Computed values

TiPd4Ni3Ge4 (space group P-42m, #111) | MACE-MPA-0 (machine-learned potential) | elastic constant C44: 19.79 GPa | Poisson's ratio (Hill average): 0.429 | longitudinal speed of sound in a polycrystal: 4.229 km/s | transverse speed of sound in a polycrystal: 1.495 km/s | elastic Debye temperature: 207.2 K
MnNi3Zn2 (space group P-3m1) | GGA-PBEsol | elastic constant C44: 34.80 GPa | largest spin moment on one atom: 3.262 μB
MnFe3Ni2 (space group P4mm) | GGA-PBEsol | elastic constant C44: 119.5 GPa | largest spin moment on one atom: 3.047 μB
La2YNi2B2N3 (space group I4/mmm, #139) | MACE-MPA-0 (machine-learned potential) | elastic constant C44: 73.62 GPa | Poisson's ratio (Hill average): 0.279 | longitudinal speed of sound in a polycrystal: 5.632 km/s | transverse speed of sound in a polycrystal: 3.119 km/s | elastic Debye temperature: 433.2 K
MgHg2ZnS4 (space group R3m) | SevenNet-l3i5 (machine-learned potential) | elastic constant C44: 14.50 GPa | Poisson's ratio (Hill average): 0.357 | longitudinal speed of sound in a polycrystal: 3.725 km/s | transverse speed of sound in a polycrystal: 1.756 km/s | elastic Debye temperature: 203.2 K
ZrCuGa (space group P-6m2, #187) | MACE-MPA-0 (machine-learned potential) | elastic constant C44: 64.30 GPa | Poisson's ratio (Hill average): 0.257 | longitudinal speed of sound in a polycrystal: 4.970 km/s | transverse speed of sound in a polycrystal: 2.844 km/s | elastic Debye temperature: 368.4 K
TiRu3Al2 (space group P-3m1) | PET-OMat-S (machine-learned potential) | elastic constant C44: 88.44 GPa | Poisson's ratio (Hill average): 0.301 | longitudinal speed of sound in a polycrystal: 6.310 km/s | transverse speed of sound in a polycrystal: 3.368 km/s | elastic Debye temperature: 465.4 K
Cs4RhO4 (space group I4/m) | GGA-PBEsol (remark: not the ground state) | elastic constant C44: 3.53 GPa | largest spin moment on one atom: 1.367 μB | Poisson's ratio (Hill average): 0.354 | longitudinal speed of sound in a polycrystal: 2.496 km/s | transverse speed of sound in a polycrystal: 1.186 km/s | elastic Debye temperature: 138.0 K
Al2Te3 (dialuminum tritelluride) (space group R-3, #148) | GGA-PBEsol | elastic constant C44: 18.89 GPa | Poisson's ratio (Hill average): 0.255 | longitudinal speed of sound in a polycrystal: 3.629 km/s | transverse speed of sound in a polycrystal: 2.082 km/s | elastic Debye temperature: 230.8 K
Ba2Ca2SbBiS (space group I4mm, #107) | GGA-PBEsol | elastic constant C44: 15.41 GPa | Poisson's ratio (Hill average): 0.233 | longitudinal speed of sound in a polycrystal: 3.737 km/s | transverse speed of sound in a polycrystal: 2.205 km/s | elastic Debye temperature: 223.1 K
ordered In0.5Ga0.5As0.5Sb0.5 (space group P3m1, #156) | GGA-PBEsol | elastic constant C44: 21.75 GPa | Poisson's ratio (Hill average): 0.280 | longitudinal speed of sound in a polycrystal: 4.014 km/s | transverse speed of sound in a polycrystal: 2.217 km/s | elastic Debye temperature: 241.1 K
Ta5Mo4Co (space group P4/mmm) | EAM (force field) | elastic constant C44: 91.73 GPa | Poisson's ratio (Hill average): 0.330 | longitudinal speed of sound in a polycrystal: 4.749 km/s | transverse speed of sound in a polycrystal: 2.391 km/s | elastic Debye temperature: 314.7 K
CrAg3Se4 (space group P-43m) | GGA-PBEsol | elastic constant C44: 5.11 GPa | largest spin moment on one atom: 1.496 μB | Poisson's ratio (Hill average): 0.365
BSi2P (space group I-42d, #122) | GGA-PBEsol | elastic constant C44: 115.9 GPa | Poisson's ratio (Hill average): 0.191 | Vickers hardness (empirical estimate): 14.55 GPa | longitudinal speed of sound in a polycrystal: 9.678 km/s | transverse speed of sound in a polycrystal: 5.984 km/s | elastic Debye temperature: 794.8 K
MoCo2 (space group P63/mmc, #194) | EAM (force field) | elastic constant C44: 44.59 GPa | Poisson's ratio (Hill average): 0.347 | longitudinal speed of sound in a polycrystal: 5.282 km/s | transverse speed of sound in a polycrystal: 2.558 km/s | elastic Debye temperature: 363.9 K
Ca4ZnO5 (space group I4, #79) | SevenNet-l3i5+D3(BJ) (machine-learned potential) | elastic constant C44: 63.02 GPa | Poisson's ratio (Hill average): 0.258 | longitudinal speed of sound in a polycrystal: 7.097 km/s | transverse speed of sound in a polycrystal: 4.053 km/s | elastic Debye temperature: 569.9 K
TaNb4Ge3 (space group I4/mcm) | PET-OMAD-S (machine-learned potential) | elastic constant C44: 64.39 GPa | Poisson's ratio (Hill average): 0.283 | longitudinal speed of sound in a polycrystal: 5.497 km/s | transverse speed of sound in a polycrystal: 3.025 km/s | elastic Debye temperature: 395.6 K
CoPtNi2Al2 (space group P4mm) | PET-OMat-S (machine-learned potential) | elastic constant C44: 124.6 GPa | Poisson's ratio (Hill average): 0.362 | longitudinal speed of sound in a polycrystal: 5.037 km/s | transverse speed of sound in a polycrystal: 2.342 km/s | elastic Debye temperature: 339.3 K
CaLaPd4Ga2 (space group P-6m2, #187) | PET-OMAD-S (machine-learned potential) | elastic constant C44: 20.08 GPa | Poisson's ratio (Hill average): 0.346 | longitudinal speed of sound in a polycrystal: 3.704 km/s | transverse speed of sound in a polycrystal: 1.799 km/s | elastic Debye temperature: 223.6 K
MgRh2Bi4 (space group R-3m, #166) | MACE-MPA-0 (machine-learned potential) | elastic constant C44: 28.48 GPa | Poisson's ratio (Hill average): 0.314 | longitudinal speed of sound in a polycrystal: 2.763 km/s | transverse speed of sound in a polycrystal: 1.439 km/s | elastic Debye temperature: 163.7 K
Mg2SiO4 (dimagnesium silicate) (space group P-3m1, #164) | r²SCAN | elastic constant C44: 84.76 GPa | Poisson's ratio (Hill average): 0.253 | longitudinal speed of sound in a polycrystal: 8.373 km/s | transverse speed of sound in a polycrystal: 4.817 km/s | elastic Debye temperature: 729.1 K; vs experiment: Mg2SiO4 (Pnma): Poisson's ratio = 0.242 (296 K, quoted from Chung); Mg2SiO4 (forsterite, Pnma): Debye temperature = 768 K (calorimetric, low-temperature heat capacity); Mg2SiO4 (olivine, Pnma): longitudinal speed of sound = 8.534 km/s, transverse speed of sound = 5.018 km/s (single crystal, 298 K, Hill average of single-crystal constants, resonance)
Ti4MoN4 (space group I4/m, #87) | PET-MAD-S 1.6 (machine-learned potential) | elastic constant C44: 128.6 GPa | Poisson's ratio (Hill average): 0.260 | longitudinal speed of sound in a polycrystal: 8.483 km/s | transverse speed of sound in a polycrystal: 4.829 km/s | elastic Debye temperature: 732.5 K
TiCu2 (space group P6/mmm) | EAM (force field) | elastic constant C44: 24.57 GPa | Poisson's ratio (Hill average): 0.316 | longitudinal speed of sound in a polycrystal: 4.831 km/s | transverse speed of sound in a polycrystal: 2.505 km/s | elastic Debye temperature: 346.1 K
Ag2ZnSnS4 (space group I-42m) | MACE-MPA-0+D3(BJ) (machine-learned potential) | elastic constant C44: 20.33 GPa | Poisson's ratio (Hill average): 0.392 | longitudinal speed of sound in a polycrystal: 4.048 km/s | transverse speed of sound in a polycrystal: 1.708 km/s | elastic Debye temperature: 203.4 K
Au2AgZn (space group R-3m) | SevenNet-l3i5 (machine-learned potential) | elastic constant C44: 24.82 GPa | Poisson's ratio (Hill average): 0.443 | longitudinal speed of sound in a polycrystal: 3.175 km/s | transverse speed of sound in a polycrystal: 1.018 km/s | elastic Debye temperature: 132.9 K
SrTiNiAs2 (space group I-4m2, #119) | SevenNet-0 (machine-learned potential) | elastic constant C44: 15.82 GPa | Poisson's ratio (Hill average): 0.376 | longitudinal speed of sound in a polycrystal: 3.696 km/s | transverse speed of sound in a polycrystal: 1.645 km/s | elastic Debye temperature: 202.4 K
ScHfP2 (space group R-3m, #166) | PET-MAD-S 1.6 (machine-learned potential) | elastic constant C44: 99.33 GPa | Poisson's ratio (Hill average): 0.228 | longitudinal speed of sound in a polycrystal: 5.735 km/s | transverse speed of sound in a polycrystal: 3.405 km/s | elastic Debye temperature: 426.3 K
RuRh2Ga3 (space group P-3m1) | SevenNet-l3i5 (machine-learned potential) | elastic constant C44: 27.96 GPa | Poisson's ratio (Hill average): 0.420
Ti4VFe5 (space group P4/mmm) | PET-OMat-S (machine-learned potential) | elastic constant C44: 76.98 GPa | Poisson's ratio (Hill average): 0.300 | longitudinal speed of sound in a polycrystal: 6.608 km/s | transverse speed of sound in a polycrystal: 3.531 km/s | elastic Debye temperature: 503.5 K
ordered Ga0.5Al0.5P0.75Sb0.25 (space group P3m1, #156) | PET-OMat-S (machine-learned potential) | elastic constant C44: 25.47 GPa | Poisson's ratio (Hill average): 0.292 | Vickers hardness (empirical estimate): 4.918 GPa
Ta8Pd (space group I4/mmm) | MACE-MPA-0 (machine-learned potential) | elastic constant C44: 60.69 GPa | Poisson's ratio (Hill average): 0.389 | longitudinal speed of sound in a polycrystal: 4.223 km/s | transverse speed of sound in a polycrystal: 1.801 km/s | elastic Debye temperature: 231.2 K
LaYGeSe (space group R3m, #160) | PET-MAD-S 1.6 (machine-learned potential) | elastic constant C44: 44.40 GPa | Poisson's ratio (Hill average): 0.243 | longitudinal speed of sound in a polycrystal: 4.301 km/s | transverse speed of sound in a polycrystal: 2.506 km/s | elastic Debye temperature: 273.7 K